Computed values

When SnHf₂SiO₈ (Immm, no. 71) is calculated with DFT (PBEsol), the volume is 11.1 Å3/atom.
When Ni₂Cu₃Al₃ (P4mm, no. 99) (at 15 GPa) is calculated with PET-OMat-S (machine-learned potential), the volume is 11.5 Å3/atom.
When In6Ga2Te7S (Amm2) is calculated with DFT-LDA, the volume is 27.8 Å3/atom.
When YBi₂ (Cmce, no. 64) is calculated with PET-MAD-S 1.6 (machine-learned potential), the volume is 30.5 Å3/atom.
When In2Ga2SeTe3 (Pmm2) (at 1.5 GPa) is calculated with DFT (PBEsol), the volume is 25.2 Å3/atom.
We ran PBE+D3(BJ) on alpha-quartz silica and found that its volume is 12.1 Å3/atom. In the lab, it shows a volume of 12.56 Å³/atom (diffraction).
When ordered Sn₀.₆Ge₀.₄ (P4/mbm, no. 127) is calculated with PET-OMat-S (machine-learned potential), the volume is 24.7 Å3/atom.
We ran PET-OMAD-S (machine-learned potential) on Ga₂Al₂SnO₈ (C2/m, no. 12) (+2% uniaxial strain along [001]) and found that its volume is 11.1 Å3/atom.
We ran DFT (PBEsol) on Ta₃Si₅ (P4/mmm, no. 123) (at 10 GPa) and found that its volume is 14.1 Å3/atom.
We ran r2SCAN meta-GGA on L21 Ru₂FeSi and found that its volume is 12.7 Å3/atom.
When InBi (Fm-3m) is calculated with SCAN, the volume is 30.4 Å3/atom. Experiment gives InBi (P4/nmm) a volume of 29.88 Å³/atom (diffraction).
When calcite-type vanadium borate is calculated with DFT (PBEsol), the volume is 8.8 Å3/atom. Measurements on it find a volume of 8.64 Å³/atom (diffraction).